DFT results

According to PBEsol+SOC, As1 O16 P2 Sb1 Sc4 [Immm, No. 71] (+2.4% uniaxial strain along [010]) has a theoretical VBM–CBM gap of 1.02 eV.

At the GW (G0W0 from r²SCAN) level, As7 B1 Ga6 [R3m, No. 160] shows a theoretical VBM–CBM gap of 0.66 eV.

According to B1WC, Cd1 Pb3 S4 [Amm2, No. 38] has a theoretical VBM–CBM gap of 1.25 eV.

At the HSE06 level, Mn1 Na2 O8 P2 Sr1 [P-3m1, No. 164] shows a theoretical VBM–CBM gap of 5.32 eV.

According to SCAN, Bi2 Hf1 O6 Sr1 [R3, No. 146] has a theoretical VBM–CBM gap of 3.35 eV.

According to PBE0, aluminium monoxide (AlO) [Imm2, No. 44] (-1% biaxial strain in the (010) plane) has a theoretical VBM–CBM gap of 3.80 eV.

According to evGW0@r²SCAN, C20H10N2 [P-1] (at 6 GPa) has a theoretical VBM–CBM gap of 1.82 eV.

Measurements on unstrained TiSi2 (ε) find a band gap of 0 eV (metallic, no gap). According to HSE06, hexagonal C40 titanium disilicide (+0.5% uniaxial strain along [1-100]) has a theoretical VBM–CBM gap of 0.00 eV.

According to HSE06, B5 Ga3 N6 Sb2 [Pm, No. 6] (at 7.5 GPa) has a theoretical VBM–CBM gap of 0.00 eV.

According to LDA, Ir2 Mg4 Sr1 Y1 [Amm2, No. 38] has a theoretical VBM–CBM gap of 0.00 eV.

At the HSE06 level, Ge1 O6 V2 [C2/m, No. 12] (no spin) shows a theoretical VBM–CBM gap of 0.00 eV.

According to HSE06, Mn1 Nb1 O3 [R-3c, No. 167] (spins alternating (0001) planes) has a theoretical VBM–CBM gap of 0.00 eV.

In the lab, Si0.4Ge0.6 (alloy, amorphous) shows an optical gap of 1.53 eV (film, hydrogenated (about 10 at.% H), E04 gap (absorption 10^4 cm-1), photothermal deflection spectroscopy). At the GFN1-xTB (tight binding) level, Si2Ge3 [R3m] (at 4.5 GPa) (remark: doubtful: the gap is so narrow that the bands may be crossed or inverted) shows a theoretical VBM–CBM gap of 0.09 eV.

At the optB86b-vdW level, Hf1 Li1 Rh4 Zn2 [P4/mmm, No. 123] shows a theoretical VBM–CBM gap of 0.00 eV.

According to PBEsol+U, Ag1 Cu1 S4 Sb2 [Pmn2$_{1}$, No. 31] has a theoretical VBM–CBM gap of 0.95 eV.

According to HSE06+D3, Cl3 Ge1 [R-3, No. 148] (at 1 GPa) has a theoretical VBM–CBM gap of 4.92 eV.

At the PBEsol+DMFT level, Sr2LaFe3O9 [P-3m1] (+0.5% biaxial strain in the (0001) plane) shows a theoretical VBM–CBM gap of 0.00 eV.

At the HSE06 level, gamma-TiCu [P4/nmm, No. 129] (+1.5% shear strain between [001] and [100]) shows a theoretical VBM–CBM gap of 0.00 eV.

When unstrained InSb (sphalerite, F-43m) is measured, the band gap is 0.17 eV (300 K, direct). According to BLYP, wurtzite indium(III) antimonide (+2.25% shear strain between [11-20] and [0001]) has a theoretical VBM–CBM gap of 0.00 eV.

Experiment gives unstrained MnO (manganosite, Fm-3m) a band gap of 3.6 eV. At the HSE06 level, manganese monoxide (MnO) [R-3m, No. 166] (-3.6% biaxial strain in the (0001) plane) shows a theoretical VBM–CBM gap of 3.29 eV.

According to HSE03, Ge2Al2S5 [P-3m1] has a theoretical VBM–CBM gap of 0.00 eV.

At the HSE06 level, C1 Cr1 N2 V2 [Fmmm, No. 69] (+0.5% biaxial strain in the (001) plane) shows a theoretical VBM–CBM gap of 0.00 eV.

According to HSE06, ordered Ba$_{0.25}$Sr$_{0.75}$O$_{2}$ [Fmmm, No. 69] (-1% uniaxial strain along [001]) has a theoretical VBM–CBM gap of 4.19 eV.

Experiment gives Cd0.6Zn0.4Te (alloy, F-43m) a band gap of 1.84 eV (film, 4.5 K, exciton photoluminescence plus binding energy). According to PBEsol, ordered Cd$_{0.6}$Zn$_{0.4}$Te [Cm, No. 8] has a theoretical VBM–CBM gap of 0.79 eV.